{"formula": "ordered BaZr0.5Ti0.5O3", "sg": "P4/mmm", "case": "(110) in-plane biaxial strain of -1%", "xc": "rigid-ion Morse (force field)", "mean atomic volume [A^3/atom]": 13.6}
{"formula": "ordered In0.5Ga0.5S0.5Se0.5", "sg": "P-6m2", "case": "(0001) in-plane biaxial strain of +1.5%", "xc": "PBE+D3(BJ)", "strain energy per atom [meV atom⁻¹]": 3.263, "average in-plane stress (σxx + σyy)/2 (tensile > 0) [GPa]": 1.345}
{"formula": "CuBiOCl2", "sg": "Cmcm", "xc": "r2SCAN+D3(BJ)", "ΔEf [eV/atom]": -0.91}
{"formula": "ordered PtGe0.5Si0.5", "sg": "P21", "xc": "DFT (LDA)", "ΔEf [eV/atom]": -0.46}
{"formula": "Ca2FeTaO6", "sg": "P4/mmm", "xc": "SevenNet-0 (machine-learned potential)", "minimum optical phonon frequency ω_min at the Γ point (imaginary modes negative) [cm⁻¹]": -81.30}
{"formula": "ordered Sn0.25Ge0.75Se0.25Te0.75", "sg": "Cm", "xc": "DFT (LDA)", "remark": "doubtful: the gap is so narrow that the bands may be inverted", "effective mass of electrons [m0]": 0.21}
{"formula": "Ca3SiSe", "sg": "Imma", "case": "(001) biaxial strain, ε∥ = -3%, ε⊥ = 0", "xc": "HSE06@PBE", "calculated minimum direct band gap [eV]": 0.953}
{"formula": "TiMoSi4", "sg": "Amm2", "case": "-0.8% strain applied along the [100] axis", "xc": "DFT (PBEsol)", "a [angstrom]": 3.545, "lattice parameter b [angstrom]": 3.465, "unit-cell parameter c [angstrom]": 13.52, "volumetric mass density [g/cc]": 5.120, "⟨dNN⟩ [angstrom]": 2.483, "minimum distance from Si to its nearest neighbors [angstrom]": 2.409}
{"formula": "Tl2Se", "case": "ultrathin sheet", "xc": "HSE06@PBE", "calculated E_gap [eV]": 1.63}
{"formula": "ordered CsTlI1.5Cl1.5", "sg": "R3m", "case": "(0001) in-plane biaxial strain of -0.5%", "xc": "DFT (PBEsol)", "directional harmonic mean hole mass ⟨1/mh*⟩⁻¹ [m0]": 0.655, "strain energy per atom [meV atom⁻¹]": 0.198, "average in-plane stress (σxx + σyy)/2 (tensile > 0) [GPa]": -0.113}
{"formula": "Si3Ge2Sn", "sg": "P3m1", "case": "(0001) in-plane biaxial strain of +3.6%", "xc": "PBEsol0", "calculated minimum direct band gap [eV]": 0.819}
{"formula": "PdFe", "sg": "P4/mmm", "case": "in the unit cell of NiFe", "xc": "RPBE", "DOS near EF (about ±0.2 eV) [states/eV per atom]": 0.509, "average band velocity magnitude at EF [10⁵ m/s]": 5.646, "spin polarization near the Fermi level [%]": -51.93, "maximum site-projected spin moment [Bohr magnetons]": 2.754, "experiment": "unstrained PdFe (alloy, Fm-3m): ordered moment 2.85 μB (for Fe)"}
{"formula": "ordered Sc0.5Al0.25In0.25N", "sg": "Imma", "case": "at p = 3 GPa", "xc": "DFT (PBEsol)", "mean atomic volume [A^3/atom]": 10.7}
{"formula": "ordered Sc0.4In0.4Ga0.2N", "sg": "Cm", "case": "+4.5% shear deformation between [100] and [010]", "xc": "DFT (r2SCAN)", "effective mass of electrons [m0]": 0.22}
{"formula": "CrMoN2", "sg": "P-3m1", "xc": "DFT (PBE)", "remark": "doubtful", "mean atomic volume [A^3/atom]": 9.1}
{"formula": "WIrO6", "sg": "P4/mmm", "xc": "DFT (PBEsol)", "DOS near EF (about ±0.2 eV) [states/eV per atom]": 0.391}